| formula | symmetry | case | expt. | method | remark | result |
|---|---|---|---|---|---|---|
| FePd₂PtNi₄ | #47 | - | - | BEEF-vdW | - | density of states within about 0.4 eV of the Fermi level 1.180 states/eV per atom; spin polarisation near the Fermi level -50.46 %; largest spin moment on one atom 3.013 μB |
| sodium chromium disulfide (NaCrS₂) | #164 | cell parameters taken from NaRhS₂ | - | WC | - | net magnetic moment 0.75 μB/atom |
| CoNiFeCu | #25 | +1.5% (001) biaxial strain | - | DFT (r2SCAN) | - | net magnetic moment 1.33 μB/atom |
| ScNb₂Al₄ | #139 | - | - | hybrid DFT (HSE06) | - | calculated band gap 0.00 eV |
| AgZnAlSe₃ | #8 | Cm ordering, 57% unlike pairs | - | PET-OMAD-S (machine-learned potential) | - | transverse speed of sound in a polycrystal 1.991 km/s; elastic Debye temperature 232.2 K |
| Ga6NP4As | P3m1 | at 10 GPa | - | PET-MAD-S 1.6 (machine-learned potential) | - | volume 17.4 Å³/atom |
| Nb₈Au | #139 | -1% (001) biaxial strain | - | DFT (r2SCAN) | - | volume 17.8 Å³/atom |
| BaGdO₆I | #149 | - | - | DFT (r2SCAN) | - | net magnetic moment 0.78 μB/atom |
| Rb₂Te₅ | #12 | - | a = 12.144, b = 9.124, c = 5.75 Å (experimental cell quoted from ICSD 30734, on the paper's own axes) | hybrid DFT (HSE06) | - | lattice constant a 11.74 Å; lattice constant b 9.345 Å; lattice constant c 5.781 Å; density 4.734 g/cm³; mean distance to the nearest neighbour 3.080 Å; β of the conventional cell 116.5 ° |
| CaPdAl4 | Cmcm | - | - | DFT (r2SCAN) | - | density of states within about 0.4 eV of the Fermi level 0.303 states/eV per atom |
| Ti₄P₅ | #87 | - | - | N12 | - | density of states within about 0.2 eV of the Fermi level 0.411 states/eV per atom |
| C15 ScNi₂ | - | under uniaxial strain of +2% in the [001] direction | - | DFT-PBEsol | - | calculated band gap 0.00 eV |
| Co2Pt7 | Fmmm | - | - | DFT-PBEsol | - | longitudinal speed of sound in a polycrystal 4.645 km/s; transverse speed of sound in a polycrystal 2.375 km/s; elastic Debye temperature 327.3 K |
| Zr5NiZn4 | P4/mmm | -0.8% biaxial strain in the (001) plane | - | DFT (r2SCAN) | - | strain normal to the (001) plane 1.233 % |
| Mg₅FeS₆ | #12 | - | - | DFT-PBEsol | - | formation energy -1.24 eV/atom |
| Co₃Ni₃Ge₂Si₄ | #6 | - | - | MACE-MPA-0 (machine-learned potential) | - | bulk modulus 174 GPa |
| Cu3Au-type Ni₃Sn | - | +1% (001) biaxial strain | unstrained Ni3Sn (P63/mmc): band gap 0 eV (a metal, no gap) | HSEsol | - | calculated band gap 0.00 eV |
| Hf2Pt3Cu3 | Pmmm | - | - | DFT-PBEsol | - | density of states within about 0.2 eV of the Fermi level 0.710 states/eV per atom |
| Sr3SiO | Imma | - | Sr3SiO (Pnma): volume 25.54 Å³/atom (diffraction) | DFT-PBEsol | - | volume 24.8 Å³/atom |
| Pt3CuGe6 | R-3m | +2% uniaxial strain along [0001] | - | TPSS | - | density of states within about 0.2 eV of the Fermi level 0.350 states/eV per atom |
| CrInF₆ | #148 | - | - | DFT-PBEsol | doubtful | hole mass (harmonic mean over directions) 6.778 m_e |
| Ca₈Pd₅AuZn₂ | #42 | Fmm2 ordering, 33% unlike pairs | - | hybrid DFT (HSE06) | doubtful: it includes the strain energy of another functional's geometry | formation energy -0.65 eV/atom |
| RaSb₂O₆ | #162 | under biaxial strain of +3% in the (0001) plane, other dimensions fixed | - | DFT (r2SCAN) | - | energy relative to the unstrained cell 25.78 meV/atom; mean in-plane stress, positive in tension 8.205 GPa |
| Ti₅Mn₃ | #123 | - | - | PET-OMat-S (machine-learned potential) | - | shear modulus (Hill average) 35.25 GPa; Young's modulus (Hill average) 97.34 GPa; elastic constant C11 261.7 GPa; elastic constant C12 85.05 GPa; elastic constant C13 85.21 GPa; elastic constant C33 198.7 GPa |